Simulation summary

formula & symmetry & system & functional & remark & result & experiment \\
\hline
BiRhF6 & R-3 & Sb substituting for Bi, 1 in 4 & hybrid DFT (HSE06) & doubtful: it includes the strain energy of another functional's geometry & substitutional energy 0.76 eV & - \\
CsCNSe & Pnma & (100) surface, 12.1 Å film & hybrid DFT (HSE06) & - & calculated band gap 4.69 eV & - \\
Ir2S3 & Pbcn & - & mBEEF & - & calculated band gap 1.05 eV & - \\
In12Al11GeP20Sb4 & P3m1 & - & BEEF-vdW & - & electronic density of states near the Fermi level (within about 0.4 eV) 0.085 states/eV per atom & - \\
CaIr2O6 & P-31m & (11-20) surface, 7.9 Å film & hybrid DFT (HSE06) & - & magnetization M 0.30 Bohr magnetons per atom & - \\
hexagonal manganese monogermanide & P6/mmm & - & optB86b-vdW & - & calculated band gap 0.00 eV & MnGe (P213): band gap 0 eV (a metal, no gap) \\
monoclinic RhPt2Bi4 & C2/m & neutral Rh_Bi (5-fold site), 28-atom supercell & r²SCAN+SOC & - & electronic density of states near the Fermi level (within about 0.4 eV) 0.596 states/eV per atom & - \\
monoclinic CoSbTe & P2_1/c & - & MACE-MPA-0 (machine-learned potential) & - & mean atomic volume 21.2 Å³/atom & - \\
Co3Zn2Ge2 & - & (0001) surface slab, roughly 13 angstroms thick, using the ordered phase's crystallographic axes & DFT-PBEsol & - & work function 4.27 eV & - \\
tetragonal Hf2Cu2Ga & P4/mbm & - & HISS & - & electronic density of states near the Fermi level (within about 0.2 eV) 0.375 states/eV per atom & - \\
La2IrPd & P21/m & (010) surface, 8.7 Å film & N12 & doubtful: it includes the strain energy of another functional's geometry & specific surface energy 1.11 J/m^2 & - \\
TiV2C2 & - & (11-20) surface slab, slab thickness of about 7 Å, indexed in the ordered cell, Ti atoms nearest the surface replaced with Zr & DFT (LDA) & - & magnetization M 0.00 Bohr magnetons per atom & - \\
V11Pt & Immm & (001) surface, 18.7 Å film & hybrid DFT (HSE06) & - & calculated band gap 0.00 eV & - \\
Ti6TaMoCu4 & I4/mmm & - & DFT-PBEsol & - & E_f -0.05 eV/atom & - \\
rhombohedral RbSbTe2 & R3m & (11-20) facet, film thickness 6.7 Å & WC & - & calculated minimum direct band gap 0.729 eV & - \\
Ru4Co & - & (0001) surface slab, around 11 Å thick, {111} surface in the parent cubic setting & DFT-PBEsol & - & electronic density of states near the Fermi level (within about 0.2 eV) 1.422 states/eV per atom; spin polarisation of the electronic states near the Fermi level 1.93 %; maximum local spin moment 1.355 Bohr magnetons & - \\
trigonal Pd2Ge & P31m & Sb_Pd (11-fold site), 1/18 substitution & DFT-PBEsol & - & electronic density of states near the Fermi level (within about 0.4 eV) 0.253 states/eV per atom & - \\
rhombohedral Zr2Nb2C3 & R-3m & (11-20) facet, film thickness 6.4 Å & hybrid DFT (HSE06) & - & work function 3.20 eV & - \\
hexagonal YRhIn & P-62m & (10-10) facet, film thickness 19.2 Å & DFT (r2SCAN) & - & specific surface energy 1.33 J/m^2 & - \\
orthorhombic TaNi5 & Cmmm & Hf_Ta, 1/6 substitution & HSE12 & - & electronic density of states near the Fermi level (within about 0.4 eV) 0.377 states/eV per atom & - \\
Fr2Pd3Te4 & Fmmm & Ba substituting for Fr, 1 in 8 & r²SCAN+D3(BJ) & - & substitutional energy -0.45 eV & - \\
monoclinic dysprosium niobate & C2/c & - & DFT (r2SCAN) & - & mean atomic volume 12.4 Å³/atom & - \\
MnPt2Se6 & - & neutral Se-on-Pt antisite in a sheet, 27-atom cell & DFT (r2SCAN) & - & electron affinity χ 4.91 eV & - \\
HfTaS2Se2 & C2/m & P substituting for S, 1 in 12 & r²SCAN+D3(BJ) & - & electronic density of states near the Fermi level (within about 0.4 eV) 0.341 states/eV per atom & - \\
cubic samarium dihydride & Fm-3m & (111) facet, film thickness 9.4 Å & DFT (r2SCAN) & - & magnetization M 1.99 Bohr magnetons per atom & - \\
monoclinic NiPtBi3 & P2_1/m & - & MACE-MPA-0 (machine-learned potential) & - & E_f -0.14 eV/atom & - \\
hexagonal Pt2B & P6_3/mmc & vanadium incorporated on the Pt sublattice, 1/16 substitution & rev-vdW-DF2 & - & electronic density of states near the Fermi level (within about 0.4 eV) 0.549 states/eV per atom; spin polarisation of the electronic states near the Fermi level 10.63 %; net spin magnetisation per cell 2.251 Bohr magnetons; maximum local spin moment 1.716 Bohr magnetons & - \\
1T-hafnium ditelluride & P-3m1 & Zr_Hf, 1/9 substitution & r²SCAN+rVV10 & - & electronic density of states near the Fermi level (within about 0.4 eV) 0.206 states/eV per atom & - \\
trigonal Sr2PtSn6 & P-3m1 & - & DFT (r2SCAN) & - & calculated band gap 0.00 eV & - \\
NbW3 & Immm & - & DFT (r2SCAN) & - & G_Hill 124.9 GPa; Young's modulus (Voigt–Reuss–Hill average) 326.5 GPa; Poisson's ratio (Voigt–Reuss–Hill average) 0.307; aggregate compressional wave velocity V_P 5.230 km s⁻¹; polycrystalline transverse sound velocity 2.760 km s⁻¹; θ_D from the mean sound velocity 362.2 K & - \\
trigonal Sc2In3GaN6 & P3m1 & - & mBJ & - & calculated width of the largest electronic gap close to E_F 2.436 eV; calculated electronic gap between occupied and empty levels 2.436 eV & - \\
tetragonal Ti5Co3Al2 & P4/mmm & (110) facet, film thickness 8.1 Å & BEEF-vdW & doubtful: it includes the strain energy of another functional's geometry & specific surface energy 1.83 J/m^2 & - \\